Task: estimate the r²SCAN result for AuNi4 (Immm, orthorhombic).
Answer: net magnetic moment μ 0.57 μ_B/atom

Q: What does HSE06+D3 give for C7H5P (Pc)?
A: The volume is 12.5 Å^3/atom.

Task: estimate the GAM result for wurtzite zinc polonide.
Answer: enthalpy of formation -0.15 eV/atom

Task: estimate the HSE06 result for Au4Al5 (P-1, triclinic).
Answer: volume 16.5 Å^3/atom

Q: What does MACE-MPA-0 (machine-learned potential) give for NaLi2YP2 (P-3m1, trigonal) (on the lattice of NaLi2AcP2)?
A: The bulk modulus K is 21 GPa.

Task: estimate the HSE06+D3 result for C2H6Cl5SeTa (Cmc21) (remark: doubtful).
Answer: conduction-band effective mass 5.22 mₑ

Experiment gives FeCo2Ga (Fm-3m) at ambient pressure a saturation moment per atom of 1.292 μB.
Q: What does PBEsol give for FeCo2Ga (Fm-3m, cubic) (at 4.5 GPa)?
A: The net magnetic moment μ is 1.25 μ_B/atom.

Q: What does SevenNet-0 (machine-learned potential) give for RuIrNi3Al5 (Cm, monoclinic)?
A: The lowest optical phonon frequency at Γ (imaginary shown as negative) is 79.04 cm^-1.

Q: What does MACE-MPA-0+D3(BJ) (machine-learned potential) give for rhombohedral BFO (+1.8% shear strain between [0001] and [11-20])?
A: The strain energy Es is 0.638 meV atom⁻¹ and the shear stress τ is 0.885 GPa.

Q: What does HSE06+D3(BJ) give for ReMo3S7Se (P3m1)?
A: The enthalpy of formation is -0.87 eV/atom.

Q: What does PBEsol give for Au5Ni4 (C2/m, monoclinic) (spins alternating (010) planes) (remark: doubtful)?
A: The net magnetic moment μ is 0.00 μ_B/atom.

Q: What does r²SCAN give for CdZn6Se7 (R3m, rhombohedral) (+1.5% biaxial strain in the (0001) plane)?
A: The hole effective mass mh* harmonically averaged over directions is 0.431 mₑ, the strain energy Es is 3.940 meV atom⁻¹ and the average in-plane stress (σxx + σyy)/2 (tensile > 0) is 1.753 GPa.

Task: estimate the HSE06 result for Cs4RbKSb2 (P-6m2, hexagonal).
Answer: theoretical lowest direct band-gap energy E_dir 0.841 eV

Task: estimate the AM05 result for Mg3ZnHg2S4Se2 (P1).
Answer: conduction-band effective mass 0.18 mₑ

Task: estimate the TPSS result for IrRh2Pt12 (I4/m, tetragonal).
Answer: average DOS within approximately ±0.4 eV of the Fermi level 1.536 states/eV per atom

Task: estimate the PET-MAD-S 1.6 (machine-learned potential) result for YScAl2N4 (I-4m2, tetragonal).
Answer: lowest optical phonon frequency at Γ (imaginary shown as negative) -255.9 cm^-1